At the SevenNet-l3i5 (machine-learned potential) level, CrNiSTe (P3m1) (remark: doubtful: it relaxed to a cell whose proportions differ from the given one's by over 8%; without LO-TO splitting) shows a highest optical phonon frequency at Γ of 247 cm⁻¹.

According to CHGNet 0.3.0 (machine-learned potential), PbZrO3 (Amm2) (remark: without LO-TO splitting) has a highest optical phonon frequency at Γ of 510 cm⁻¹.

At the SevenNet-0 (machine-learned potential) level, CaPd5 (P6/mmm) (-0.8% biaxial strain in the (0001) plane) (remark: without LO-TO splitting) shows a highest optical phonon frequency at Γ of 262 cm⁻¹.

At the PET-OMat-S (machine-learned potential) level, B2 CoSi (+3.6% biaxial strain in the (111) plane) (remark: without LO-TO splitting) shows a highest optical phonon frequency at Γ of 325 cm⁻¹. Experiment gives unstrained CoSi (B20 cubic, P213) a highest zone-centre phonon of 423.4 cm⁻¹ (single crystal, 40 K, inelastic neutron scattering).

At the MACE-MPA-0 (machine-learned potential) level, Hf$_{2}$Si$_{2}$SO$_{7}$ (Cm) (remark: without LO-TO splitting) shows a highest optical phonon frequency at Γ of 962 cm⁻¹.

According to PET-OMat-S (machine-learned potential), Ag$_{2}$PdSn (P3m1) (remark: without LO-TO splitting) has a highest optical phonon frequency at Γ of 185 cm⁻¹.

According to GGA-PBEsol, cubic antiperovskite Ba$_{3}$NAs (remark: without LO-TO splitting) has a highest optical phonon frequency at Γ of 118 cm⁻¹.

According to GFN1-xTB (tight binding), an atomically thin sheet of BN (+0.8% biaxial strain in its plane) (remark: without LO-TO splitting) has a highest optical phonon frequency at Γ of 1207 cm⁻¹.

According to MACE-MPA-0 (machine-learned potential), MgZn2Se3 (P3m1) (remark: without LO-TO splitting) has a highest optical phonon frequency at Γ of 300 cm⁻¹.

According to GGA-PBEsol, HfTiO$_{4}$ (I$\bar{4}$m2) (+2.4% biaxial strain in the (001) plane, other dimensions held) (remark: without LO-TO splitting) has a highest optical phonon frequency at Γ of 610 cm⁻¹.

At the GGA-PBEsol level, WMo (Cmmm) (+2% biaxial strain in the (100) plane, other dimensions held) (remark: without LO-TO splitting) shows a highest optical phonon frequency at Γ of 224 cm⁻¹.

At the GGA-PBEsol level, Mg$_{3}$Ag$_{2}$S$_{4}$ (P$\bar{4}$3m) (remark: without LO-TO splitting) shows a highest optical phonon frequency at Γ of 329 cm⁻¹.

According to GGA-PBEsol, Nb$_{3}$AsP$_{2}$ (C2) (remark: without LO-TO splitting) has a highest optical phonon frequency at Γ of 403 cm⁻¹.

At the GFN1-xTB (tight binding) level, NbWMo$_{2}$S$_{8}$ (Pmm2) (remark: doubtful: it relaxed to a cell whose proportions differ from the given one's by over 8%; without LO-TO splitting) shows a highest optical phonon frequency at Γ of 407 cm⁻¹.

At the MACE-MPA-0 (machine-learned potential) level, BaCaSn$_{2}$O$_{6}$ (Imm2) (remark: without LO-TO splitting) shows a highest optical phonon frequency at Γ of 690 cm⁻¹.

According to GGA-PBEsol, B2 IrAl (Pm-3m) (remark: without LO-TO splitting) has a highest optical phonon frequency at Γ of 294 cm⁻¹.